r²SCAN+rVV10 run on orthorhombic AlNaTe2 in Fdd2 finished: volume = 31.4 Å³ per atom
HSE06 run on monoclinic Bi2O3 (bismuth(III) oxide) in C2 finished: volume = 18.9 Å³ per atom [experiment: Bi2O3 (P-421c): volume = 16.88 Å³/atom (diffraction)]
r²SCAN+U run on triclinic VAgO4 in P-1 finished: volume = 11.5 Å³ per atom
r2SCAN run on orthorhombic MnLu2Si4 in Amm2 finished: volume = 17.2 Å³ per atom
r2SCAN run on hexagonal Ga2CuSr2P3 in P-6m2 finished: volume = 21.9 Å³ per atom
r2SCAN run on orthorhombic InCo2Th2 in Cmmm finished: volume = 21.4 Å³ per atom
r2SCAN run on trigonal Ti5Mg2N4 in P-3m1 finished: volume = 12.3 Å³ per atom
r²SCAN+U run on tetragonal WCu2O4 in I4_1/amd finished: volume = 13.2 Å³ per atom [experiment: WCu2O4 (P1): volume = 12.58 Å³/atom (diffraction)]